{"formula": "BiPS4", "sg": "Ibca", "xc": "HSE06", "mean atomic volume [Å3/atom]": 25.1, "measured": "volume = 24.13 Å³/atom (diffraction)"}
{"formula": "monoclinic HfO2", "sg": "P21/c", "xc": "vdW-DF2", "E_f [eV/atom]": -3.83, "measured": "formation enthalpy = -1144.7 kJ/mol (monoclinic, 298 K)"}
{"formula": "Li2EuGeS4", "sg": "I-42m", "xc": "BLYP", "μ_spin(Eu) [μ_B]": 6.84}
{"formula": "cubic NiSe2", "xc": "PBE0", "lattice parameter a [Å]": 6.087, "measured": "a = 5.96 Å (pyrite)"}
{"formula": "NbSe3", "sg": "P21/m", "xc": "PBE", "G_iso [GPa]": 11.3, "polycrystalline elastic modulus E [GPa]": 27.7, "polycrystalline Poisson's ratio ν": 0.231, "elastic modulus C11 [GPa]": 7.3, "elastic modulus C12 [GPa]": 3.6, "elastic modulus C13 [GPa]": 9.3, "measured": "Young's modulus = 250 GPa (298 K, along chain axis, vibrating reed)"}
{"formula": "YbP", "sg": "Fm-3m", "xc": "BEEF-vdW", "E_f [eV/atom]": -1.13}
{"formula": "orthorhombic BaZn2As2", "case": "r2SCAN-optimized structure", "xc": "CAM-B3LYP", "computed band gap [eV]": 3.16, "measured": "BaZn2As2 (tetragonal ThCr2Si2-type (beta), I4/mmm): band gap = 0.23 eV (ceramic, four-probe dc conductivity)"}
{"formula": "monoclinic MoO2", "sg": "P21/c", "xc": "LDA", "μ_spin(Mo) [μ_B]": 0.00}